First-principles data

Crystal  Space group  Method  Remark  Formation energy [eV per atom]  measured
FePt (iron platinum)  Pm-3m  PBE  not the ground state; doubtful: it includes the strain energy of another functional's geometry  -0.06  FePt (P4/mmm): formation enthalpy -46 kJ/mol (high-temperature direct synthesis calorimetry)
Ni3RuSi8  Cmmm  PBE  -  -0.36  -
AuCr2GaO4  C2/m  PBEsol  not the ground state  -1.42  -
AgAuBrI  P3m1  PBE+D3(BJ)  -  -0.20  -
Al10CoTm3  Pmmm  PBE  -  -0.34  -
CdSc2SnO6  P-6m2  rev-vdW-DF2  doubtful: it includes the strain energy of another functional's geometry  -2.39  -
IrCo3GeSi3  R3  PET-OMat-S (machine-learned potential)  -  -0.48  -
ordered Ga0.75Al0.25As0.75Sb0.25  Amm2  PET-OMAD-S+D3(BJ) (machine-learned potential)  -  -0.22  -
SnVTe4  P3m1  LDA  doubtful: it includes the strain energy of another functional's geometry  -0.12  -
Y2PTe2Se  P-3m1  PBE  -  -0.75  -
TiPt2IrSi4  Pm  PBE  -  -0.63  -
SiGeO4  P21  rSCAN  -  -2.40  -
chalcopyrite lithium indium selenide  -  PBEsol  doubtful: it includes the strain energy of another functional's geometry  -0.81  -
Ni6FeMn  P4/mmm  PBE  -  -0.13  -
BaIn2P2  P63/mmc  PBEsol  -  -0.60  -
NiCo2Fe3  P-3m1  vdW-DF2  doubtful: it includes the strain energy of another functional's geometry  -0.02  -
SnSi7C8  R3m  PBEsol  doubtful: it includes the strain energy of another functional's geometry  0.00  -
Ag8LuNaSb4  C2/m  PBE  -  -0.16  -
ordered Hf0.25Zr0.5Ti0.25O2  P-4m2  PBE  doubtful: it includes the strain energy of another functional's geometry  -3.40  -
rock-salt yttrium monosulfide  Fm-3m  LDA  -  -2.30  -
MoSSe  P-6m2  PET-OMat-S (machine-learned potential)  doubtful: it includes the strain energy of another functional's geometry  -0.75  -
GaAl2P3  Cc  r²SCAN  doubtful: it includes the strain energy of another functional's geometry  -0.67  -
Li10LaBa  Pmmm  PBE  -  0.09  -
Bi2CoSr2O6  Cmmm  PBE+U  -  -2.02  -